First-principles data

Vashishta (force field) gives silica (Fd3̄m, #227) (remark: without LO-TO splitting) a highest optical phonon frequency at Γ of 559 cm-1. When SiO2 (rutile (stishovite), P42/mnm) is measured, the highest zone-centre phonon is 967 cm⁻¹ (Raman scattering).
DFT (PBEsol) gives Co₃Fe (Pm3̄m, #221) (remark: without LO-TO splitting) a highest optical phonon frequency at Γ of 305 cm-1.
DFT (PBE) gives NiTi2 (Fm-3m) (remark: without LO-TO splitting) a highest optical phonon frequency at Γ of 248 cm-1.
PET-OMAD-S (machine-learned potential) gives SnSi₃CGe₃ (Cm, #8) (remark: without LO-TO splitting) a highest optical phonon frequency at Γ of 710 cm-1.